Computed values

Q: What does MACE-MPA-0 (machine-learned potential) give for BaSrSn₂S₆ (#44)?
A: The average volume per atom is 25.4 A^3/atom.

Task: estimate the DFT (r2SCAN) result for PdAuSn₈ (#21) (under biaxial strain of +2% in the (001) plane).
Answer: average volume per atom 25.3 A^3/atom

Task: estimate the rev-vdW-DF2 result for MoRu (#187).
Answer: average volume per atom 14.7 A^3/atom

Task: estimate the DFT (PBEsol) result for RuCoNi (#156).
Answer: average volume per atom 11.5 A^3/atom

Q: What does DFT (PBEsol) give for BaCaNb2O6 (P4/mmm) (+1.5% biaxial strain in the (110) plane)?
A: The average volume per atom is 13.3 A^3/atom.

Experiment gives unstrained ZrO2 (P42/nmc) a volume of 11.16 Å³/atom (diffraction).
Q: What does rigid-ion Morse (force field) give for tetragonal ZrO₂ (uniaxial strain ∥ [100]: -1%) (remark: doubtful: this method may have relaxed the cell to another structure than the given one)?
A: The average volume per atom is 11.0 A^3/atom.

Task: estimate the PBE+D3(BJ) result for Mo₄SSe₇ (#6) (under biaxial strain of -3% in the (001) plane).
Answer: average volume per atom 18.5 A^3/atom

In experiments on unstrained ZnTe (F-43m), the volume is 28.22 Å³/atom (diffraction).
Task: estimate the RPBE result for ZnTe (uniaxial strain ∥ [001]: +1.6%).
Answer: average volume per atom 30.7 A^3/atom

Q: What does PET-MAD-S 1.6 (machine-learned potential) give for TiTaAl₆ (#123)?
A: The average volume per atom is 15.6 A^3/atom.

In experiments on SrNiO2 (Cmcm), the volume is 14.34 Å³/atom (diffraction).
Q: What does DFT (PBEsol) give for SrNiO₂ (#62)?
A: The average volume per atom is 12.3 A^3/atom.

Task: estimate the DFT (PBE) result for CuZnO₂ (#115) (under biaxial strain of +1% in the (001) plane).
Answer: average volume per atom 12.0 A^3/atom

Task: estimate the DFT (PBE) result for ZrGeSi₂O₈ (#156).
Answer: average volume per atom 21.4 A^3/atom

Task: estimate the rev-vdW-DF2 result for CuSn₂ZnO₄ (#44) (at 3 gigapascals).
Answer: average volume per atom 15.5 A^3/atom

Task: estimate the PET-OMat-S (machine-learned potential) result for GaAlNAs (#156).
Answer: average volume per atom 16.5 A^3/atom

Task: estimate the optB88-vdW result for Ni6SbS2 (I4mm).
Answer: average volume per atom 13.6 A^3/atom

Task: estimate the DFT (PBE) result for MgZnSe₂ (#156).
Answer: average volume per atom 25.3 A^3/atom

Task: estimate the PET-OMAD-S (machine-learned potential) result for GaAl₂P₃ (#156).
Answer: average volume per atom 20.3 A^3/atom

Q: What does DFT (PBEsol) give for CaPbHf₂O₆ (#123)?
A: The average volume per atom is 13.6 A^3/atom.

Task: estimate the MACE-MPA-0 (machine-learned potential) result for monoclinic CoGe.
Answer: average volume per atom 13.2 A^3/atom

Experiment gives As (R-3m) a volume of 21.53 Å³/atom (diffraction).
Q: What does DFT (LDA) give for rhombohedral As?
A: The average volume per atom is 20.5 A^3/atom.

Q: What does DFT (PBEsol) give for LuRuB (#189) (under biaxial strain of +1% in the (0001) plane)?
A: The average volume per atom is 13.8 A^3/atom.

Task: estimate the MACE-MPA-0 (machine-learned potential) result for Hf₄CN₃ (#139) (at 16 gigapascals).
Answer: average volume per atom 11.2 A^3/atom

Q: What does DFT (PBEsol) give for W2MoSi6 (C222)?
A: The average volume per atom is 13.3 A^3/atom.

Q: What does revPBE+D3(BJ) give for Li₂ClBr (#156)?
A: The average volume per atom is 21.5 A^3/atom.